Task: estimate the DFT-LDA result for tetragonal SiS$_{2}$ in I$\bar{4}$2d.
Answer: static dielectric constant 8.2

Q: What does r2SCAN meta-GGA give for tetragonal GeO$_{2}$?
A: The static dielectric constant is 13.0.
In experiments on GeO2 (P42/mnm), the static permittivity is 14.5 (single crystal, in the basal plane, infrared reflectance).

Task: estimate the GGA-PBE result for Al$_{4}$AsPSb$_{2}$ in Pm (1.5 GPa) (remark: doubtful).
Answer: static dielectric constant 12.4

Task: estimate the GGA-PBE result for In$_{3}$AlO$_{6}$ in R3.
Answer: static dielectric constant 13.8

Task: estimate the GGA-PBE result for WTeO$_{6}$ in R$\bar{3}$ (remark: doubtful).
Answer: static dielectric constant 36.7

Q: What does BLYP give for Hf$_{3}$SnO$_{8}$ in P$\bar{4}$3m?
A: The static dielectric constant is 37.5.
Measurements on Hf3SnO8 (alloy, Pbcn) find a static permittivity of 13 (dielectric measurement).

Q: What does GGA-PBEsol give for SnGeSi$_{2}$O$_{8}$ in Imm2?
A: The static dielectric constant is 29.3.

Task: estimate the GGA-PBEsol result for vacancy-ordered double perovskite Cs₂PtCl₆.
Answer: static dielectric constant 5.6

Q: What does GGA-PBE give for H4PF in P63mc?
A: The static dielectric constant is 40.4.

Task: estimate the GGA-PBEsol result for Ca$_{4}$Te$_{3}$Se in Pm$\bar{3}$m.
Answer: static dielectric constant 14.9

Task: estimate the GGA-PBE result for double perovskite Cs$_{2}$AgAsCl$_{6}$ in Fm$\bar{3}$m.
Answer: static dielectric constant 17.9

Task: estimate the PBE+D3(BJ) result for Au$_{2}$WS$_{4}$ in P$\bar{4}$2m (uniaxial strain ∥ [110]: +3%, transverse dimensions constant) (remark: doubtful).
Answer: static dielectric constant 7.5